DFT results

reaction Al(CH3CH(CH2)CH3)2* → Al(CH3CH(CH2)CH3)* + CH3CH(CH2)CH3* on Al-terminated γ-TiAl(110) | optB88-vdW//rev-vdW-DF2 (remark: this method puts whole depositions too far uphill) | reaction energy (each species adsorbed separately): -0.12 eV
BH3(ads) → BH2(ads) + H(ads) on Mo(110) at a Br precoverage of 6.2 nm⁻², in-plane cell area 1.12 nm² | harmonic transition-state theory on optB88-vdW//rev-vdW-DF2 (remark: the same calculation in rev-vdW-DF2 missed its lab check on clean surfaces' barriers) | log10 of the forward rate constant in s⁻¹ (200 °C): 11.4 | log10 of the forward rate constant in s⁻¹ (300 °C): 11.7 | log10 of the forward rate constant in s⁻¹ (400 °C): 11.9 | log10 of the backward rate constant in s⁻¹ (300 °C, per site at unit coverages): 8.9
amorphous SiO2 with a surface OH density of 4.1 nm⁻², band of the bend of OH bonded to Si (mixed with the Si-O stretch of OH bonded to Si; motion of the slab's own bonds; the 2nd highest in wavenumber of 4 such; one mode per cell) at the reacting site before the step O-H* + SiMe3(NMe2) → O-SiMe2(NMe2)* + CH4, in-plane cell area of 1.5 nm² | rev-vdW-DF2 (remark: such values missed their lab check in r2SCAN+rVV10; one small patch, and a learned potential made the glass) | harmonic wavenumber: 1039 cm-1
tetragonal TiAl3 (#139), Cl_{i} center, preferred site, Cl with 3 Al and 2 Ti as neighbors, host Al displaced from regular lattice positions, HCl as Cl source and H2 as by-product | RPBE on rescaled r2SCAN geometries (remark: not checked against measurements) | solution energy (without zero-point energy): 4.70 eV | solution energy (with zero-point energy from r2SCAN): 4.71 eV
CH adsorbed on Al/Sc-terminated Al3Sc(111), in-plane cell area 1.16 nm² | rev-vdW-DF2 (remark: the surface itself rearranges; may be far too high, as forms that rebuild the surface were set aside) | work function (8.6 per nm²): 3.23 eV | work function (9.5 per nm²): 3.54 eV
NiAl (Pm-3m), (201) surface, unreconstructed, vicinal to Al-ended (100), second lowest-energy edge termination in PBEsol at midway chemical potentials, whose least coordinated atom is Al with 6 neighbours, with 0.5 more Al atoms per period than the crystal and its terraces would have | r2SCAN+rVV10 on rescaled PBEsol geometries (remark: not checked against measurements) | work function: 4.54 eV; vs experiment: NiAl (CsCl structure (B2), Pm-3m): work function 4.81 eV ((110) face, photoemission low-energy cutoff)
In-Ga-O in the amorphous phase (In:Ga at. ratio 1:2), O atom (bonded to 1 In and 3 Ga; to 1 In and 2 Ga without the defect; 3.09 Å from the defect) at an O vacancy (charge 0; the missing O was bonded to 2 In and 2 Ga; nearest metals Ga at 1.8 Å, In at 1.8 Å, Ga at 2.2 Å, In at 2.8 Å and Ga at 3.5 Å) | r²SCAN (remark: not checked against measurements; a learned potential made the glass; includes a lasting rearrangement of the glass; with the core hole its sign may differ) | initial-state O 1s binding-energy shift (relative to its element's mean in the defect-free film): -0.23 eV | initial-state O 1s binding-energy shift (relative to the same atom without the defect): -0.20 eV
monoclinic Ga2O3 (#12), prototype: β-Ga2O3, cell: b < c < a, beta = 104°, compression ∥ [010], other σij = 0 | r²SCAN (remark: past the first instability in r2SCAN) | true compressive stress (at 12% compressive strain): 47.2 GPa | true compressive stress (at 14% compressive strain): 58.0 GPa | true compressive stress (at 16% compressive strain): 70.9 GPa | true compressive stress (at 18% compressive strain): 84.5 GPa | true compressive stress (at 20% compressive strain): 100.6 GPa | true compressive stress (at 22% compressive strain): 118.3 GPa